Simulation summary

Calculations on SiGeSb2Se6 (space group R3) with MACE-MPA-0+D3(BJ) (machine-learned potential) yield a V/N of 26 Å³/atom. Calculations on DyPdAl2 (space group Cmcm) with PBEsol yield a V/N of 19 Å³/atom. With EAM (force field), we obtain for Cu4Ag2Al9 (space group C2/m) (+0.75% uniaxial strain along [010]) a V/N of 16 Å³/atom. With PET-OMat-S (machine-learned potential), we obtain for SrZrSeO6 (space group P312) a V/N of 14 Å³/atom. Calculations on VPO5 (space group C2/c) with PET-OMAD-S (machine-learned potential) yield a V/N of 12 Å³/atom. When VPO5 (Pnma) is measured, the volume is 11.87 Å³/atom (diffraction). Calculations on Ag6Ge2O7 (space group P21) (+1% uniaxial strain along [001]) with HSE06 yield a V/N of 15 Å³/atom. Experimentally, unstrained Ag6Ge2O7 (P21) has a volume of 14.50 Å³/atom (diffraction). Calculations on Bi3SbSeTe5 (space group Pm) (-0.5% biaxial strain in the (001) plane) with rev-vdW-DF2 yield a V/N of 33 Å³/atom. Calculations on Ag3Zn2F7 (space group I4/mmm) (at 16 GPa) with PET-MAD-S 1.6 (machine-learned potential) yield a V/N of 11 Å³/atom. Calculations on CsRbAg6Se4 (space group Cm) with SevenNet-l3i5 (machine-learned potential) yield a V/N of 27 Å³/atom. Calculations on ordered Ta0.5Nb0.5Pd3 (space group P-6m2) (-1% biaxial strain in the (11-20) plane) with PBEsol yield a V/N of 15 Å³/atom. With r2SCAN, we obtain for ordered In0.5Ga0.5Se (space group P4/mmm) a V/N of 23 Å³/atom. With PBEsol, we obtain for Rb2SnBr2I2 (space group I4/mmm) a V/N of 43 Å³/atom.